Computed values

At the PBEsol level, CaTiCl$_{6}$ in R-3 shows a hole mass (harmonic mean over directions) of 1.108 m_e, a shear modulus (Hill average) of 12.40 GPa, a Young's modulus (Hill average) of 30.70 GPa, an elastic constant C11 of 34.07 GPa and an elastic constant C12 of 6.00 GPa. At the PET-OMat-S (machine-learned potential) level, caesium manganese bromide (CsMnBr$_{3}$) in P6$_{3}$/mmc ((0001) in-plane biaxial strain of -2%) (remark: not the ground state) shows a volume of 33.8 Å³ per atom. Experiment gives unstrained CsMnBr3 (P63/mmc) a volume of 32.76 Å³/atom (diffraction). According to HSE06+D3, La2GeCl2 in R-3m (+2.4% biaxial strain in the (0001) plane, other dimensions held) has a calculated band gap of 0.95 eV. According to r²SCAN, trisilver arsenate (Ag$_{3}$AsO$_{4}$) in C2/c (remark: doubtful: two programs disagree under PBEsol) has a formation energy of -0.78 eV per atom. When Ag3AsO4 (P-43n) is measured, the formation enthalpy is -634.6 kJ/mol.